Calculated properties

monoclinic zirconium tin sulfide (ZrSn$_3$S$_8$) in Cm was studied in r2SCAN+D3(BJ), where its length of lattice vector a equals 24.55 Å, its b equals 3.656 Å, its c-axis length equals 6.371 Å, its D$_{calc}$ equals 4.223 g/cc, its mean nearest-neighbour (NN) spacing equals 2.561 Å and its conventional unit-cell parameter β equals 104.5 deg.

Within HSE06, Cs2UO4 in Cmmm (+1% uniaxial strain along [100]) is found to have a length of lattice vector a of 9.401 Å, a b of 11.25 Å, a c-axis length of 3.573 Å, a D$_{calc}$ of 4.990 g/cc, a mean nearest-neighbour (NN) spacing of 2.297 Å and a smallest first-neighbour distance of cesium of 2.999 Å. Measurements on unstrained Cs2UO4 (I4/mmm) find a density of 6.59 g/cm³ (ceramic, 298 K, theoretical density from X-ray lattice parameters, spark plasma sintered sample, powder XRD).

Within PBEsol, monoclinic SnSbSe$_2$ in P2$_1$/m is found to have a length of lattice vector a of 4.727 Å, a b of 4.065 Å, a c-axis length of 11.03 Å, a D$_{calc}$ of 6.253 g/cc, a mean nearest-neighbour (NN) spacing of 2.702 Å and a conventional unit-cell parameter β of 92.56 deg.

Within PBEsol, tetragonal yttrium iron boride (YFeB) in P4/nmm (at 8 GPa) is found to have a length of lattice vector a of 3.491 Å, a c-axis length of 6.775 Å, a D$_{calc}$ of 6.256 g/cc, a mean nearest-neighbour (NN) spacing of 2.256 Å and a volume strain ε$_V$ of -11.52 %.

Within r2SCAN, YSc4GaN6 in P2/m (+4.5% uniaxial strain along [100]) is found to have a length of lattice vector a of 5.814 Å, a b of 3.176 Å, a c-axis length of 7.853 Å, a D$_{calc}$ of 4.841 g/cc, a mean nearest-neighbour (NN) spacing of 2.222 Å and a smallest first-neighbour distance of nitrogen of 2.182 Å.

orthorhombic Nb$_3$WMo$_3$ intermetallic in Fmm2 (-1.5% uniaxial strain along [010]) was studied in r2SCAN, where its length of lattice vector a equals 3.213 Å, its b equals 4.471 Å, its c-axis length equals 32.21 Å, its D$_{calc}$ equals 10.77 g/cc, its mean nearest-neighbour (NN) spacing equals 2.739 Å and its smallest first-neighbour distance of niobium equals 2.753 Å.

Within r2SCAN, orthorhombic zinc platinum oxide (Zn$_2$PtO$_4$) in Cmmm is found to have a length of lattice vector a of 6.006 Å, a b of 8.684 Å, a c-axis length of 3.073 Å, a D$_{calc}$ of 8.078 g/cc and a mean nearest-neighbour (NN) spacing of 2.061 Å.

Within r2SCAN, hexagonal platinum zinc germanide (PtZn$_2$Ge) in P6$_3$/mmc (+1.5% biaxial strain in the (0001) plane) is found to have a length of lattice vector a of 4.360 Å, a c-axis length of 7.917 Å, a D$_{calc}$ of 10.15 g/cc, a mean nearest-neighbour (NN) spacing of 2.559 Å, a smallest first-neighbour distance of zinc of 2.600 Å and a distance from Zn to its farthest first-shell neighbor of 2.860 Å.

monoclinic Pt$_5$Se$_9$Te in Cm (-2.4% uniaxial strain along [001]) was studied in r2SCAN+D3(BJ), where its length of lattice vector a equals 12.44 Å, its b equals 3.797 Å, its c-axis length equals 13.70 Å, its D$_{calc}$ equals 9.484 g/cc, its mean nearest-neighbour (NN) spacing equals 2.517 Å and its smallest first-neighbour distance of platinum equals 2.501 Å.

Within rev-vdW-DF2, orthorhombic tin molybdenum sulfide (SnMoS$_4$) in Pmma is found to have a length of lattice vector a of 10.74 Å, a b of 3.400 Å, a c-axis length of 6.567 Å, a D$_{calc}$ of 4.747 g/cc, a mean nearest-neighbour (NN) spacing of 2.444 Å and a smallest first-neighbour distance of sulfur of 2.362 Å.

orthorhombic magnesium gallium tin nitride (MgGa$_2$SnN$_4$) in Pmm2 was studied in r2SCAN, where its length of lattice vector a equals 3.294 Å, its b equals 6.601 Å, its c-axis length equals 4.667 Å, its D$_{calc}$ equals 5.539 g/cc and its mean nearest-neighbour (NN) spacing equals 1.973 Å.

Within r2SCAN, tetragonal barium lanthanum titanium nitride (BaLaTi$_2$N$_5$) in P4/mmm (+1% uniaxial strain along [001]) is found to have a length of lattice vector a of 3.967 Å, a c-axis length of 8.222 Å, a D$_{calc}$ of 5.672 g/cc, a mean nearest-neighbour (NN) spacing of 2.149 Å, a smallest first-neighbour distance of nitrogen of 1.913 Å and a distance from N to its farthest first-shell neighbor of 2.047 Å.

T′-type Ni$_2$La$_3$O$_6$ was studied in r2SCAN, where its length of lattice vector a equals 3.932 Å, its c-axis length equals 19.50 Å, its D$_{calc}$ equals 6.939 g/cc, its mean nearest-neighbour (NN) spacing equals 2.160 Å, its smallest first-neighbour distance of nickel equals 1.966 Å and its distance from Ni to its farthest first-shell neighbor equals 1.966 Å. As measured, it has a = 3.969, c = 19.315 Å (298 K, diffraction).

Within r2SCAN, monoclinic silver bismuth selenide (Ag$_3$BiSe$_4$) in Pc is found to have a length of lattice vector a of 7.463 Å, a b of 8.735 Å, a c-axis length of 7.381 Å, a D$_{calc}$ of 6.258 g/cc, a mean nearest-neighbour (NN) spacing of 2.590 Å and a conventional unit-cell parameter β of 110.6 deg.

ilmenite-type SnCaO$_3$ (-4.5% biaxial strain in the (0001) plane) was studied in HSE06, where its length of lattice vector a equals 5.253 Å, its c-axis length equals 15.98 Å, its D$_{calc}$ equals 5.393 g/cc, its mean nearest-neighbour (NN) spacing equals 2.061 Å, its smallest first-neighbour distance of calcium equals 2.237 Å and its distance from Ca to its farthest first-shell neighbor equals 2.446 Å. As measured, unstrained SnCaO3 (R-3) has a = 5.487, c = 15.287 Å (diffraction). As measured, unstrained SnCaO3 (perovskite type, Pnma) has a density of 5.572 g/cm³ (X-ray cell volume).

Within r2SCAN, cubic CrPt$_7$ intermetallic in Fm$\bar{3}$m is found to have a length of lattice vector a of 7.857 Å, a D$_{calc}$ of 19.41 g/cc and a mean nearest-neighbour (NN) spacing of 2.778 Å.